compound & symmetry & case & method & result & observed \\
\hline
LaYTa2O8 & P2 & - & DFT (LDA) & a-axis lattice constant 5.167 Å; b lattice parameter 5.487 Å; length of lattice vector c 5.344 Å; theoretical density 7.924 g cm⁻³; mean NN distance 1.983 Å; conventional unit-cell parameter β 96.92 deg & - \\
NbW3Se8 & Imm2 & +2% biaxial strain in the (010) plane & PBE+D3(BJ) & a-axis lattice constant 3.384 Å; b lattice parameter 25.14 Å; length of lattice vector c 5.860 Å; theoretical density 8.502 g cm⁻³; mean NN distance 2.554 Å; smallest first-neighbour distance of selenium 2.542 Å & - \\
tetragonal CdGe$_2$CuO$_4$ & P4mm & at a pressure of 1 GPa & rev-vdW-DF2 & a-axis lattice constant 3.823 Å; length of lattice vector c 7.556 Å; theoretical density 5.793 g cm⁻³; mean NN distance 2.065 Å; average nearest-neighbor distance at the 4-coordinate Ge site 2.148 Å & - \\
cubic Co$_2$FeV$_3$C & Fd$\bar{3}$m & - & DFT-PBE & a-axis lattice constant 10.73 Å & - \\
monoclinic HfO$_2$ & - & under biaxial strain of +1.5% in the (001) plane & DFT-PBEsol & a-axis lattice constant 5.154 Å; b lattice parameter 5.234 Å; length of lattice vector c 5.185 Å; theoretical density 10.15 g cm⁻³; mean NN distance 2.087 Å; smallest first-neighbour distance of hafnium 2.057 Å & HfO2 (P21/c): a = 5.116, b = 5.172, c = 5.295 Å (on the paper's own axes); unstrained HfO2 (monoclinic, P21/c): density 10.3 g/cm³ (powder) \\
rhombohedral CaSrO$_2$ & R$\bar{3}$m & at a pressure of 4 GPa & DFT-PBE & a-axis lattice constant 3.497 Å; length of lattice vector c 17.18 Å; theoretical density 4.372 g cm⁻³; mean NN distance 2.452 Å; smallest first-neighbour distance of strontium 2.524 Å; longest Sr–X distance (X = first-shell neighbor) 2.524 Å & - \\
trigonal Al$_7$GaN$_8$ & P3m1 & at a pressure of 1.5 GPa & DFT-PBE & a-axis lattice constant 3.132 Å; length of lattice vector c 20.14 Å; theoretical density 3.599 g cm⁻³; mean NN distance 1.904 Å; smallest first-neighbour distance of gallium 1.931 Å; longest Ga–X distance (X = first-shell neighbor) 1.984 Å & - \\
orthorhombic GaInTe$_2$ & I222 & - & DFT-PBE & a-axis lattice constant 7.007 Å; b lattice parameter 8.398 Å; length of lattice vector c 8.496 Å; theoretical density 5.843 g cm⁻³; mean NN distance 2.910 Å; smallest first-neighbour distance of tellurium 2.691 Å & - \\
rhombohedral Co$_4$GeSi$_3$ & R3 & at a pressure of 4 GPa & DFT (LDA) & a-axis lattice constant 6.183 Å; length of lattice vector c 7.619 Å; theoretical density 7.755 g cm⁻³; mean NN distance 2.290 Å; smallest first-neighbour distance of cobalt 2.279 Å; longest Co–X distance (X = first-shell neighbor) 2.725 Å & - \\
tetragonal InHF$_2$ & P4/mmm & under biaxial strain of -1.5% in the (001) plane & DFT-PBE & a-axis lattice constant 4.190 Å; length of lattice vector c 3.722 Å; theoretical density 3.908 g cm⁻³; mean NN distance 1.978 Å; smallest first-neighbour distance of fluorine 2.095 Å; longest F–X distance (X = first-shell neighbor) 2.095 Å & - \\
monoclinic Fe$_3$Li$_3$OF$_7$ & Cc & - & PBE+U & a-axis lattice constant 10.65 Å; b lattice parameter 6.089 Å; length of lattice vector c 10.65 Å; conventional unit-cell parameter β 108.9 deg & - \\
tetragonal PbCdZnO$_3$ & P4mm & at a pressure of 6 GPa & r2SCAN+rVV10 & a-axis lattice constant 3.984 Å; length of lattice vector c 10.58 Å; theoretical density 8.561 g cm⁻³; mean NN distance 2.140 Å; smallest first-neighbour distance of oxygen 2.031 Å; longest O–X distance (X = first-shell neighbor) 2.333 Å & - \\